Be₂Cd₃S₅ in R3m by PBE+SOC => electron effective mass 0.20 m₀
CdPbGeS₄ in I4̄ by DFT (PBEsol) => electron effective mass 1.14 m₀
ScPO₄ in I4̄ by DFT (PBEsol) (remark: doubtful) => electron effective mass 5.46 m₀
Zr₂PbBaO₆ in Pmm2, +1.5% uniaxial strain along [001] by DFT-LDA => electron effective mass 0.65 m₀
ordered In₀.₂₅Ga₀.₇₅P in R3m, +2.4% biaxial strain in the (11-20) plane, other dimensions held by DFT (PBE) => electron effective mass 0.07 m₀
InGaZnO4 in R3m, -1% biaxial strain in the (0001) plane by DFT (PBE) => electron effective mass 0.20 m₀ [expt.: unstrained InGaZnO4 (R-3m): electron mass 0.2 m_e (Seebeck coefficient against carrier density)]
InNbC2 in P63mc, +2.4% biaxial strain in the (11-20) plane, other dimensions held by vdW-DF-C09 (remark: doubtful) => electron effective mass 0.74 m₀
ScIn3Ga2P6 in Cm by DFT-LDA => electron effective mass 0.11 m₀